First-principles data

formula & symmetry & case & lab value & functional & remark & result \\
\hline
HfZrGe2O8 & I-4m2 & -4.5% biaxial strain in the (001) plane & - & GGA-PBEsol & - & strain along the (001) plane normal 3.474 % \\
TiSi2 & Fm-3m & - & - & GGA-PBE & - & net spin moment 0.2 Bohr magnetons per atom \\
Al4Au4ZrBa & P4mm & at 8 GPa & - & GGA-PBE & - & average volume per atom 19 Å^3/atom \\
willemite-II silicon nitride & - & +1.5% biaxial strain in the (111) plane & unstrained Si3N4 (amorphous): band gap = 4.8 eV (photoelectron spectroscopy) & GFN1-xTB (tight binding) & - & computed band gap Eg 4.4 eV \\
Sn2Ge5C & P3m1 & - & - & PET-OMat-S (machine-learned potential) & - & incompressibility 54 GPa \\
ordered In0.5Al0.5P0.5As0.5 & R3m & +4.5% shear strain between [1-100] and [0001] & - & GGA-PBE & - & average distance from each atom to its closest neighbor 2.495 Å; shortest center-to-vertex distance in the P coordination polyhedron 2.466 Å; largest P–ligand distance in the first coordination shell 2.580 Å \\
ordered Hf0.5Zr0.5W0.5Mo1.5 & R3m & +1.5% biaxial strain in the (0001) plane & - & GGA-PBEsol & - & DOS near EF (about ±0.2 eV) 0.518 states/eV per atom; strain energy 7.377 meV per atom; ⟨σ∥⟩ (tension positive) 4.350 GPa \\
ordered WSe1.75Te0.25 & Cm & +0.8% uniaxial strain along [010] & - & GFN1-xTB (tight binding) & - & direction-averaged hole mass mh (harmonic mean) 0.961 m₀; strain energy 0.658 meV per atom; uniaxial normal stress (compression negative) 1.391 GPa \\
ScInCdO4 & R3m & - & - & GGA-PBEsol & - & calculated density 5.815 g/cc; average distance from each atom to its closest neighbor 2.109 Å; a-axis lattice constant 3.455 Å; cell parameter along the c axis 27.86 Å; ⟨d⟩ from the Sc site to its 5 NNs 2.038 Å \\
TiSi & Cmmm & +0.8% biaxial strain in the (010) plane & - & GGA-PBEsol & without LO-TO splitting & highest-frequency Γ mode without LO–TO splitting 356 1/cm \\
Ti3CN2 & C2/m & - & - & GGA-PBEsol & - & shortest center-to-vertex distance in the C coordination polyhedron 2.101 Å; largest C–ligand distance in the first coordination shell 2.128 Å \\
HgZnTe2 & P3m1 & +1% uniaxial strain along [0001] & - & GGA-PBE & without LO-TO splitting & highest-frequency Γ mode without LO–TO splitting 167 1/cm \\
ordered PbS0.25Se0.75 & I4/mmm & - & - & GGA-PBE & doubtful: it includes the strain energy of another functional's geometry & formation enthalpy -0.5 eV atom⁻¹ \\
TlGaSeTe & P-6m2 & -1.5% biaxial strain in the (0001) plane & - & PBE+D3(BJ) & - & a-axis lattice constant 4.064 Å; cell parameter along the c axis 16.57 Å; calculated density 6.737 g/cc; average distance from each atom to its closest neighbor 2.638 Å; shortest center-to-vertex distance in the Tl coordination polyhedron 2.714 Å; largest Tl–ligand distance in the first coordination shell 2.849 Å \\
NiCoSi4 & C2/m & +3% uniaxial strain along [001] & - & GGA-PBE & - & a-axis lattice constant 12.57 Å; unit cell dimension b 3.766 Å; cell parameter along the c axis 6.808 Å; calculated density 4.809 g/cc; average distance from each atom to its closest neighbor 2.327 Å; shortest center-to-vertex distance in the Si coordination polyhedron 2.321 Å \\
cubic strontium hafnate & - & - & SrHfO3 (Pnma): band gap = 6.1 eV (film, spectroscopic ellipsometry) & r²SCAN & - & computed minimum direct band gap 4.667 eV \\